DFT results

| Formula | Symmetry | Case | Theory | Remark | Result | experimental value |
|---|---|---|---|---|---|---|
| triclinic Ba2CaB2Te2Se4 | P-1 | - | DFT (r2SCAN) | - | effective mass of electrons 1.22 m₀ | - |
| monoclinic Sr2V2O7 | C2/m | constrained to the Ba2V2O7 lattice | PBEsol0 | - | computed electronic band gap 5.56 eV | unstrained Sr2V2O7 (P-1): band gap 2.97 eV (powder, UV-visible absorption edge) |
| SnSi3 | P-4m2 | - | MS-PBEl | - | computed electronic band gap 0.49 eV | - |
| orthorhombic Nb2WCN2 | Amm2 | [010]–[001] shear strain: +1.5% | hybrid DFT (HSE06) | - | computed electronic band gap 0.00 eV | - |
| tetragonal Ti2AlRh | P4/mmm | - | N12 | - | density of electronic states g(E) within roughly 0.2 eV on either side of the Fermi level 1.086 states/eV per atom; ⟨vF⟩ 3.190 10⁵ m/s; isotropic shear modulus μ (Hill approximation) 36.92 GPa; aggregate Young's modulus Y (VRH) 101.7 GPa; C11 149.1 GPa; C12 133.7 GPa | - |
| monoclinic HfZrTaN3 | C2/c | - | hybrid DFT (HSE06) | doubtful: the cell and its end members may not have kept one structure | mixing energy relative to Hf2TaN3 and Zr2TaN3 in the Immm structure -1.718 meV/atom | - |
| tetragonal Nb2VRh | P4/mmm | (001) biaxial strain, ε = +4.5% | DFT (r2SCAN) | - | out-of-plane strain normal to (001) -4.018 % | - |
| ScCu4In | F-43m | +2.4% uniaxial strain along [001] | DFT (r2SCAN) | - | density of electronic states g(E) within roughly 0.2 eV on either side of the Fermi level 0.099 states/eV per atom; total energy per atom referenced to zero strain 3.661 meV/atom; σ (uniaxial, tension positive) 3.376 GPa | - |